| crystal | symmetry | method | modulus of rigidity (G) [GPa] | modulus of elasticity in tension [GPa] | transverse contraction ratio | crystallographic density Dx [g/cc] | B [GPa] | universal anisotropy index A^U | lab value |
|---|---|---|---|---|---|---|---|---|---|
| full-Heusler Ni2HfSn | Fm-3m | DFT (r2SCAN) | 56.4 | 152 | 0.35 | 11.4 | 170 | 1.3 | density 11.35 g/cm³ (AlCu2Mn type, powder, X-ray density) |
| SrMgAu2Zn2 | P-3m1, No. 164 | DFT (r2SCAN) | 26.5 | 70.1 | 0.32 | 8.36 | 62.5 | 0.52 | - |
| Ca5Mn8O13 | R3m, No. 160 | r2SCAN+U | 67.9 | 176 | 0.29 | 4.53 | 142 | 0.20 | - |
| Ti3PdZn2 | Pmmm | DFT (r2SCAN) | 56.8 | 149 | 0.31 | 6.85 | 128 | 1.8 | - |
| Ba2RhAgN | P4/mmm, No. 123 | r2SCAN+rVV10 | 29.9 | 77.5 | 0.30 | 6.68 | 58.5 | 2.5 | - |
| ZnS | P3m1 | DFT (r2SCAN) | 35.7 | 92.9 | 0.30 | 4.13 | 78.5 | 0.43 | ZnS (hexagonal, P63mc): density 4.09 g/cm³; ZnS (phase not stated): Young's modulus 74.5 GPa (FLIR grade), Poisson's ratio 0.29 (CVD); ZnS (sphalerite, F-43m): shear modulus 31.5 GPa (298 K), bulk modulus 75.2 GPa (isotropic polycrystal average) |
| B2 ThTe | - | r2SCAN+rVV10 | 57.4 | 142 | 0.24 | 10.5 | 90.7 | 0.02 | density 10.63 g/cm³ (CsCl type, X-ray density), bulk modulus 102 GPa (high-pressure X-ray diffraction) |
| Sr7Mn4O12 | P21/c, No. 14 | r2SCAN+U | 51.6 | 130 | 0.26 | 5.06 | 87.8 | 0.15 | - |
| La2AgAu3Zn4 | P-4m2, No. 115 | DFT (r2SCAN) | 12.7 | 36.4 | 0.43 | 9.93 | 89.8 | 3.2 | - |
| Na2H4Te2O7 | P-1, No. 2 | DFT (r2SCAN) | 15.5 | 37.7 | 0.22 | 3.56 | 20.2 | 1.2 | - |
| 2H-VSe2 | P63/mmc | r2SCAN+rVV10 | 24.6 | 61.8 | 0.26 | 5.64 | 31.8 | 4.0 | VSe2 (1T trigonal, P-3m1): bulk modulus 46.5 GPa (300 K, high-pressure powder x-ray diffraction) |
| BaLaAuSe2S | Cmcm, No. 63 | r2SCAN+rVV10 | 28.5 | 72.6 | 0.27 | 6.79 | 52.6 | 0.33 | - |
| ZrSeS | P21/m, No. 11 | r2SCAN+rVV10 | 23.8 | 58.1 | 0.22 | 4.59 | 27.2 | 4.5 | - |
| CoC8O4F4·4H2O | P-1 | r2SCAN+U+rVV10 | 15.6 | 39.8 | 0.28 | 2.27 | 22.8 | 3.8 | - |
| Mn2Si(P2O7)2 | C2/c, No. 15 | r2SCAN+U | 41.5 | 101 | 0.22 | 3.07 | 57.7 | 0.42 | - |
| La8Ir3PtTe4 | R-3m, No. 166 | r2SCAN+rVV10 | 28.4 | 74.8 | 0.32 | 8.25 | 67.9 | 0.44 | - |